Computed values

rhombohedral GaV4Se8 | PBE | atomic volume 20.5 Å3/atom [experiment: GaV4Se8 (F-43m): volume 20.02 Å³/atom (diffraction)]
Fe3SnSb2 (space group Cmmm, orthorhombic) | PBEsol | maximum local magnetic moment 1.65 Bohr magnetons | saturation magnetisation μ_0M_s 0.00 T | modulus of the electron spin polarization P(EF) 0.0 % | energy of the lowest non-ferromagnetic order relative to the ferromagnetic state -44 meV per magnetic atom
PbHfO3 (space group R3c) | r2SCAN | magnetic moment 0.00 Bohr magnetons per atom
ThAgPO (space group P4/nmm) | r2SCAN | magnetic moment 0.00 Bohr magnetons per atom